* pyrophyllite dehydroxylate (Al₂Si₄O₁₁), p-type transport: HSE06+SOC (remark: The holes are so heavy that they may hop rather than move in bands, which the calculation assumes) S (900 K, doping 1e+18 cm⁻³) 759 μV K⁻¹, S (900 K, doping 1e+19 cm⁻³) 560 μV K⁻¹, S (900 K, doping 1e+20 cm⁻³) 361 μV K⁻¹, S (900 K, doping 1e+21 cm⁻³) 156 μV K⁻¹
* MgHfN₂ in R3̄m: r2SCAN electronic contribution to the dielectric constant 7.18, ionic dielectric constant 36.1, refraction index 2.68, optical birefringence 0.383, sub-bandgap reflectance 0.208, electronic polarisability 7.21 Å³ per formula unit
* Ba₂YInSe₅ in Cmc2₁, T = 300 K: r2SCAN+rVV10 median vg (heat carriers, highest-κ direction) 1.3 km/s, median lifetime of heat-carrying phonons along the direction of highest thermal conductivity 10 ps
* ZnAlCrS4 in Imma, at 300 K: r2SCAN wavenumber below which vibrational modes carry 50% of the heat current 59 cm⁻¹, wavenumber below which vibrational modes carry 90% of the heat current 158 cm⁻¹
* LaScGe in I4/mmm: r2SCAN average frequency weighted by the La partial VDOS 97 cm⁻¹, average frequency weighted by the Sc partial VDOS 165 cm⁻¹, average frequency weighted by the Ge partial VDOS 135 cm⁻¹
* BaMn(PO4)2 in C2/m, at 300 K: r2SCAN+U median mean free path of heat carriers 4.9 nm, median group speed of heat-conducting phonon modes 2.8 km/s, thermal-conductivity-weighted median phonon lifetime 2.0 ps
* BaNiMo2O8 in R-3: r2SCAN+U mean Ba on-site force constant 54 N/m, mean Ni on-site force constant 182 N/m, mean Mo on-site force constant 946 N/m, mean O on-site force constant 256 N/m
* Pt₇Cu in Fm3̄m: r2SCAN atomic volume 15 A^3/atom [measured: volume = 14.77 Å³/atom (diffraction)]